| formula | symmetry | system | method | result | lab value |
|---|---|---|---|---|---|
| SrCaTi2N4 | P4mm | - | DD-RSH-CAM | theoretical direct gap Eg,dir 2.180 eV | - |
| MoLi3O3F3 | R3 | - | DD-PBE0 | theoretical direct gap Eg,dir 7.451 eV | - |
| Al4ScP5 | I-4 | on the lattice of ScAl4As5 | hybrid DFT (HSE06) | theoretical direct gap Eg,dir 2.728 eV | - |
| NaCaAt3 | P63/mmc | at 2 GPa | HSEsol | theoretical direct gap Eg,dir 2.276 eV | - |
| CdInPS | R3m | - | evGW0@r2SCAN | theoretical direct gap Eg,dir 1.650 eV | - |
| C2F6S | P21/m | at 4 GPa | HSE06+D3(BJ) | theoretical direct gap Eg,dir 7.021 eV | - |
| Cd3PBr2Cl | Pm | - | TASK | theoretical direct gap Eg,dir 2.680 eV | - |
| SnHf2Se6 | P-3m1 | - | N12-SX | theoretical direct gap Eg,dir 1.810 eV | - |
| ordered Cd0.5Hg0.25Mg0.25S | R3m | - | hybrid DFT (HSE06) | theoretical direct gap Eg,dir 1.758 eV; hole effective mass (harmonic mean over directions) 0.398 m_e | - |
| wurtzite ZnTe | - | -1.5% uniaxial strain along [11-20] | hybrid DFT (HSE06) | theoretical direct gap Eg,dir 2.206 eV | ZnTe (P63mc): band gap = 2.3 eV (nanostructure, micro-photoluminescence of single nanowires at room temperature) |
| BiSBr | P3m1 | - | HSE06+D3 | theoretical direct gap Eg,dir 2.493 eV | BiSBr (Pnma): smallest direct gap = 2.25 eV (nanostructure, optical absorption) |
| MgCd2O3 | Immm | - | r2SCAN0 | theoretical direct gap Eg,dir 3.488 eV | - |
| MgBa2Se2I2 | I4/mmm | - | DD-RSH-CAM+SOC | theoretical direct gap Eg,dir 3.593 eV | - |
| CsAsTe2 | R3m | - | DD-r2SCANH | theoretical direct gap Eg,dir 1.557 eV | - |
| Ag3LiCs2F6 | C2 | on the lattice of Cs2Na3LiF6 | DFT (PBEsol) | theoretical direct gap Eg,dir 1.280 eV | - |
| ZnRb2GeS4 | I-42m | on the lattice of Rb2ZnGeSe4 | DD-RSH-CAM | theoretical direct gap Eg,dir 4.571 eV | - |
| Na2GeBr4 | Cmmm | - | MS2 | theoretical direct gap Eg,dir 3.298 eV | - |
| Sc2H2IBr3 | P3m1 | - | rVV10 | theoretical direct gap Eg,dir 2.093 eV | - |
| Ba2TlKBr6 | R3 | - | DFT (r2SCAN) | theoretical direct gap Eg,dir 4.700 eV | - |
| Ga2TaAsO8 | Cmmm | -3.6% biaxial strain in the (010) plane | hybrid DFT (HSE06) | theoretical direct gap Eg,dir 3.684 eV; strain energy per atom 59.47 meV atom⁻¹; average of the two in-plane principal stresses (tension taken as positive) -27.89 GPa | - |
| ordered Ba0.8Sr0.2Te | R-3m | - | DFT-LDA | theoretical direct gap Eg,dir 1.932 eV | - |
| CsIF6 | R-3m | - | PBEsol+D3(BJ) | theoretical direct gap Eg,dir 3.768 eV | - |
| Mg2HgZn5Se8 | P3m1 | on the lattice of Mg2HgZn5S8 | GW (G₀W₀@PBEsol) | theoretical direct gap Eg,dir 1.797 eV | - |
| orthorhombic In2Ba2O5 | - | -1% biaxial strain in the (001) plane | AM05 | theoretical direct gap Eg,dir 1.050 eV | In2Ba2O5 (Ima2): optical gap = 2.94 eV (at an unstated temperature, by diffuse reflectance spectroscopy, on a polycrystal) |
| HfAg2Sr2Se5 | C2/m | - | hybrid DFT (HSE06) | theoretical direct gap Eg,dir 1.353 eV; hole effective mass (harmonic mean over directions) 0.381 m_e | - |
| Ga2Si2O7 | Fd-3m | - | r2SCAN0+SOC | theoretical direct gap Eg,dir 5.408 eV | - |
| SnSTe | I2_12_12_1 | -1% uniaxial strain along [100] | hybrid DFT (HSE06) | theoretical direct gap Eg,dir 1.879 eV; strain energy per atom 0.196 meV atom⁻¹; stress along the uniaxial loading direction (positive for tension) -0.170 GPa | - |
| cubic perovskite TaKO3 | - | started as Pm-3m | DSH | theoretical direct gap Eg,dir 4.914 eV | smallest direct gap = 4.35 eV (single crystal, spectroscopic ellipsometry) |
| Hg3Se2Te | C2 | - | PBEsol+SOC | theoretical direct gap Eg,dir 0.324 eV | - |
| NaCsPH | P3m1 | - | DD-r2SCANH | theoretical direct gap Eg,dir 2.654 eV | - |
| PbZn2SiSbP3 | P1 | - | SCAN0 | theoretical direct gap Eg,dir 1.578 eV | - |
| Ge2Si | I-4m2 | +4.5% shear strain between [001] and [110] | DFT (r2SCAN) | theoretical direct gap Eg,dir 0.512 eV | - |